First-principles data

With HSE06, we obtain for BaTm2ZnO5 (space group Pnma, orthorhombic) a unit-cell parameter a of 12.164 Å, a unit cell dimension b of 5.635 Å and a unit-cell parameter c of 6.987 Å. In the lab, it shows a = 12.255, b = 5.678, c = 7.019 Å (diffraction, on the paper's own axes). Calculations on Y3Sc2Al3O12 garnet with r2SCAN yield a theoretical Eg (direct) of 4.95 eV. In the lab, it shows a band gap of 6.0 eV (garnet, 298 K). Calculations on geversite (PtSb2) with PBE0 yield a mean atomic volume of 22 Å³ per atom. As measured, it has a volume of 22.28 Å³/atom (diffraction). With HSE06, we obtain for ZnMn2O4 (space group I41/amd) a formation energy of -1.9 eV atom⁻¹. When it is measured, the formation enthalpy is -1337 kJ/mol (hetaerolite, 298.15 K). With r²SCAN+D4, we obtain for GdAs (space group Fm-3m) a m_spin(Gd) of 7.03 μB. Calculations on monoclinic ZrO2 (space group P2_1/c, monoclinic) with PBE+D3 yield a compression modulus of 172 GPa. In experiments on it, the bulk modulus is 210 GPa (ZrO2 type, 7-coordinated). With SCAN, we obtain for rock salt TaC (space group Fm-3m, cubic) a shear modulus of a randomly oriented polycrystal of 233 GPa, a polycrystalline elastic modulus E of 571 GPa, an isotropic transverse contraction ratio of 0.226, a c11 of 774 GPa, a c12 of 135 GPa and a c13 of 135 GPa. As measured, it has a shear modulus of 220 GPa (B1, 300 K), a Young's modulus of 560 GPa, a Poisson's ratio of 0.24 (face centered cubic), a C11 of 550 GPa (B1, single crystal, neutron data) and a C12 of 150 GPa (B1, single crystal, neutron data). With BLYP, we obtain for RbPSe6 (space group Pca2_1, orthorhombic) (remark: it relaxed far from the starting structure) a mean atomic volume of 58 Å³ per atom. As measured, it has a volume of 28.92 Å³/atom (293 K, diffraction). Calculations on portlandite Ca(OH)2 with r²SCANh yield a c33 of 43.5 GPa, a c44 of 12.3 GPa and a c66 of 37.5 GPa. Experiment gives it a C33 of 33.6 GPa (single crystal, Brillouin scattering), a C44 of 12 GPa (single crystal, Brillouin scattering) and a C66 of 35 GPa (portlandite, single crystal, Brillouin spectroscopy). With r²SCANh, we obtain for orthorhombic I (remark: of the electrons alone, at long wavelengths) an optical refractive index of 2.68 and a double refraction of 1.83. Measurements on it find a refractive index of 3.34 (at 1800 nm). With r2SCAN, we obtain for Eu (space group Im-3m) a compression modulus of 15 GPa. Measurements on Eu (bcc, Im-3m) find a bulk modulus of 8.3 GPa (300 K). With r²SCAN+rVV10's gap plus its shift to 300 K, by r²SCAN's harmonic phonons, and in part a learned potential's expansion of a structure that it relaxed and DFT didn't, we obtain for CdSb (space group Pbca, orthorhombic) (r2SCAN+rVV10 optimized structure) a theoretical Eg of 0.2 eV. Measurements on it find a band gap of 0.5 eV.